First-principles data

intermetallic La6Zn4AlGa (space group #139) by HSE06 hybrid DFT → calculated E_g 0.0 eV
Ba3Se2Te (space group #164) by DFT (PBEsol) → calculated lowest direct band-gap energy E_dir 1.820 eV
beryllium telluride BeTe (space group #136) by r2SCAN meta-GGA → cell length a 6.888 angstrom, lattice constant c 4.018 angstrom, calculated density 4.760 g/cc, average distance from each atom to its closest neighbor 2.430 angstrom, d_min(Te–first shell) 2.430 angstrom, longest Te–X distance (X = first-shell neighbor) 2.481 angstrom [expt.: BeTe (zincblende, F-43m): density = 5.09 g/cm³ (calculated density)]
indium gallium nitride InGa2N3 (space group #119), ε = +3% along [001], all other strain components zero by DFT (PBEsol) → strain energy 8.064 meV atom⁻¹, uniaxial normal stress (compression negative) 6.888 GPa
copper silver oxide Cu5AgO2 (space group #8) by MACE-MPA-0 (machine-learned potential) → E_form -0.2 eV/atom
intermetallic Zr2AgAl (space group #123) by HSE06 hybrid DFT → θ_D from elastic constants 299.0 K
Al5As2P2Sb (space group #160) by PET-MAD-S 1.6 (machine-learned potential) → bulk elastic modulus 67 GPa
Li2PRbS2Se2 (space group #42) by vdW-DF-C09 → E_form -1.0 eV/atom
Al2GaP2Sb (space group #119) by r2SCAN meta-GGA → average electron effective mass 0.35 m0
As2Ga7N3Sb2 (space group #1) by PET-OMat-S (machine-learned potential) → bulk elastic modulus 78 GPa
GeSi2Sn (space group #160), at 4 GPa by r2SCAN meta-GGA → atomic volume 23 Å^3/atom
Heusler MgNi2In (space group Fm-3m) by r2SCAN meta-GGA → atomic volume 14 Å^3/atom
copper nickel gold nitride CuNi2AuN (space group #123) by r2SCAN meta-GGA → E_form 0.0 eV/atom
Al2SSe3Tl2 (space group #156) by DFT (PBEsol) → Hill shear modulus 30.57 GPa, Hill Young's modulus E_H 77.42 GPa, C11 99.83 GPa, C12 36.78 GPa, C13 31.83 GPa, C33 96.26 GPa
eta-AuSn4 (space group #68), under uniaxial strain of +0.8% in the [001] direction by r2SCAN+SOC → atomic volume 25 Å^3/atom [expt.: unstrained AuSn4 (Aea2): volume = 24.84 Å³/atom (diffraction)]
Al4As2PSb (space group #121) by DFT (PBEsol) → lowest ω_opt(Γ) (< 0 if imaginary) 84.29 1/cm
cubic antiperovskite OSnSr3, (001) plane strained biaxially by -1.2% by N12 → calculated E_g 0.0 eV
NaAg3HfS4 (space group P-43m) by vdW-DF3-opt1 → E_form -0.8 eV/atom
intermetallic Sc2PdAl6 (space group #164) by PET-MAD-S 1.6 (machine-learned potential) → lowest ω_opt(Γ) (< 0 if imaginary) 103.2 1/cm
MnTiF6 (space group Fm-3m) by PBEsol+U → magnetic moment 0.6 μ_B/atom
potassium silver hafnium selenide KAg3HfSe4 (space group #215) by GAM → bulk elastic modulus 21 GPa
intermetallic CaScZnGa (space group #216) by MACE-MPA-0 (machine-learned potential) → atomic volume 21 Å^3/atom
lead zinc telluride PbZn3Te4 (space group #160) by DFT (PBEsol) → average electron effective mass 0.46 m0
intermetallic NbV2In3 (space group #12) by HISS → atomic volume 18 Å^3/atom